Zr3Al2 [P42/mnm]
functional: r2SCAN
remark: the magnetic order is undecided
maximum local magnetic moment: 0.09 μB
spontaneous magnetization: 0.03 T
Fermi-level spin polarization magnitude: 8 %
E(lowest non-FM order) − E(FM): 1 meV per magnetic atom

3R-TaS<sub>2</sub>
functional: r²SCAN+rVV10
remark: the magnetic order is undecided
maximum local magnetic moment: 0.31 μB
Fermi-level spin polarization magnitude: 55 %

NaTcO3 [P21/m]
functional: r2SCAN
maximum local magnetic moment: 0.38 μB
spontaneous magnetization: 0.00 T
Fermi-level spin polarization magnitude: 0.00 %
E(lowest non-FM order) − E(FM): -11 meV per magnetic atom

Mg<sub>3</sub>NiSi<sub>4</sub>P<sub>8</sub> [C2, #5]
functional: r2SCAN
remark: the magnetic order is undecided
maximum local magnetic moment: 1.19 μB
spontaneous magnetization: 0.07 T

NaLa<sub>2</sub>FeO<sub>6</sub> [P2<sub>1</sub>/c, #14]
functional: r²SCAN+rVV10
maximum local magnetic moment: 2.38 μB
spontaneous magnetization: 0.00 T
E(lowest non-FM order) − E(FM): -4 meV per magnetic atom

Ti<sub>6</sub>NbV<sub>7</sub>S<sub>26</sub> [P-3, #147]
functional: r2SCAN
remark: the magnetic order is undecided
maximum local magnetic moment: 1.62 μB
spontaneous magnetization: 0.17 T
Fermi-level spin polarization magnitude: 91 %
E(lowest non-FM order) − E(FM): 0.2 meV per magnetic atom

BaY<sub>4</sub>Ga<sub>4</sub> [Pmmn, #59]
functional: r²SCAN+rVV10
remark: the magnetic order is undecided
maximum local magnetic moment: 0.11 μB
spontaneous magnetization: 0.04 T
Fermi-level spin polarization magnitude: 43 %

Ba2Sc8Mg6Zr8PdC11 [R-3m]
functional: r2SCAN
remark: the magnetic order is undecided
maximum local magnetic moment: 0.05 μB
spontaneous magnetization: 0.02 T
Fermi-level spin polarization magnitude: 20 %

rocksalt MnO
functional: r²SCAN+U
maximum local magnetic moment: 4.25 μB
spontaneous magnetization: 0.00 T
E(lowest non-FM order) − E(FM): -71 meV per magnetic atom
observed: ordered moment = 5 μB (for Mn, neutron diffraction)

sarcopside-type Fe<sub>3</sub>(PO<sub>4</sub>)<sub>2</sub>
functional: r²SCAN+U
remark: the magnetic order is undecided
maximum local magnetic moment: 3.49 μB
spontaneous magnetization: 0.31 T
E(lowest non-FM order) − E(FM): -9 meV per magnetic atom

ZnTaSi<sub>2</sub>N<sub>4</sub> [P-6m2, #187]
functional: r2SCAN
maximum local magnetic moment: 0.07 μB
spontaneous magnetization: 0.00 T
Fermi-level spin polarization magnitude: 0.00 %

BaCuO<sub>2</sub> [Cmcm, #63]
functional: r²SCAN+U
maximum local magnetic moment: 0.55 μB
spontaneous magnetization: 0.00 T
E(lowest non-FM order) − E(FM): -164 meV per magnetic atom

Fe<sub>2</sub>Co [P-3m1, #164]
functional: r2SCAN
maximum local magnetic moment: 2.95 μB
spontaneous magnetization: 2.45 T
Fermi-level spin polarization magnitude: 32 %
E(lowest non-FM order) − E(FM): 267 meV per magnetic atom
observed: Fe2Co (phase not stated): saturation magnetisation = 2.43 T (298 K, saturation induction, approximate composition)

LiMnCrO<sub>4</sub> [P4<sub>1</sub>22, #91]
functional: r²SCANh
maximum local magnetic moment: 2.58 μB
spontaneous magnetization: 0.00 T
E(lowest non-FM order) − E(FM): -15 meV per magnetic atom

Lu<sub>5</sub>Cu<sub>4</sub>Zr<sub>10</sub>N<sub>20</sub> [Cm, #8]
functional: r2SCAN
remark: the magnetic order is undecided
maximum local magnetic moment: 0.18 μB
spontaneous magnetization: 0.02 T
Fermi-level spin polarization magnitude: 100 %
E(lowest non-FM order) − E(FM): 0.0 meV per magnetic atom

TiGe6NbMoF24 [P-1]
functional: r²SCAN+U+rVV10
remark: the magnetic order is undecided
maximum local magnetic moment: 1.74 μB
spontaneous magnetization: 0.07 T
E(lowest non-FM order) − E(FM): 0.0 meV per magnetic atom

MgW4O12 [P1]
functional: r²SCAN+U
maximum local magnetic moment: 0.39 μB
spontaneous magnetization: 0.00 T
E(lowest non-FM order) − E(FM): -7 meV per magnetic atom

Ti<sub>8</sub>As<sub>2</sub>S<sub>9</sub> [C2/m, #12]
functional: r2SCAN
remark: the magnetic order is undecided
maximum local magnetic moment: 0.37 μB
spontaneous magnetization: 0.00 T
Fermi-level spin polarization magnitude: 0.00 %
E(lowest non-FM order) − E(FM): -3 meV per magnetic atom

Fe<sub>3</sub>Co<sub>4</sub>Ge [P4/mmm, #123]
functional: r2SCAN
maximum local magnetic moment: 3.15 μB
spontaneous magnetization: 1.99 T
Fermi-level spin polarization magnitude: 28 %
E(lowest non-FM order) − E(FM): 191 meV per magnetic atom

Fe<sub>3</sub>Pd<sub>2</sub>Au [C2/m, #12]
functional: r2SCAN
maximum local magnetic moment: 3.20 μB
spontaneous magnetization: 1.35 T
Fermi-level spin polarization magnitude: 60 %
E(lowest non-FM order) − E(FM): 25 meV per magnetic atom

Pd<sub>15</sub>Se<sub>2</sub> [P-4m2, #115]
functional: r2SCAN
remark: the magnetic order is undecided
maximum local magnetic moment: 0.44 μB
spontaneous magnetization: 0.15 T
Fermi-level spin polarization magnitude: 45 %
E(lowest non-FM order) − E(FM): 0.0 meV per magnetic atom

Li<sub>2</sub>CuO<sub>2</sub> [Immm, #71]
functional: r²SCAN+U
maximum local magnetic moment: 0.66 μB
spontaneous magnetization: 0.00 T
E(lowest non-FM order) − E(FM): -3 meV per magnetic atom
observed: ordered moment = 0.963 μB (orthorhombic Immm, single crystal, for Cu, 2 K, single-crystal neutron diffraction), saturation moment per atom = 0.198 μB (single crystal, in a saturating field, 1.45 K, pulsed-field magnetization to 60 T)

PbCu<sub>4</sub>Au<sub>3</sub>O<sub>12</sub> [Cmmm, #65]
functional: r2SCAN
maximum local magnetic moment: 0.81 μB
spontaneous magnetization: 0.00 T
Fermi-level spin polarization magnitude: 0.00 %
E(lowest non-FM order) − E(FM): -22 meV per magnetic atom

Sc<sub>3</sub>C<sub>2</sub> [P3m1, #156]
functional: r2SCAN
maximum local magnetic moment: 0.08 μB